DFT results

Mg2SiO4 [#164], (10-10) in-plane biaxial strain of +3% by r²SCAN+D3(BJ) → mean atomic volume 10.7 A^3/atom [lab value: unstrained Mg2SiO4 (Pnma): volume 10.34 Å³/atom (diffraction)]
barium hafnium tin oxide Ba3HfSn2O9 [#65] by PBEsol → mean atomic volume 14.1 A^3/atom
magnesium lutetium titanium oxide MgLu2TiO6 [#123], with the lattice vectors of MgLa2TiO6 by PBE → computed band gap 1.95 eV
calcite-type MnCO3 by PBE+U (remark: not the ground state) → net magnetic moment μ 1.00 Bohr magnetons per atom
Pt3SSe5 [#156] by PBE+D3(BJ) → E_f -0.39 eV atom⁻¹
nickel oxide NiO, isolated sheet, with the lattice vectors of SnO by LDA → N(E) within ~0.2 eV of E_F 0.963 states/eV per atom
ordered NbAs0.25P0.75 [#25], ε = +1.5% along [010], all other strain components zero by SevenNet-l3i5 (machine-learned potential) → strain-induced change in total energy 3.405 meV/atom, uniaxial stress (tension positive) 4.306 GPa
Pd2MnNiO4 [P2/m] by optB88-vdW (remark: doubtful: it includes the strain energy of another functional's geometry) → E_f -1.20 eV atom⁻¹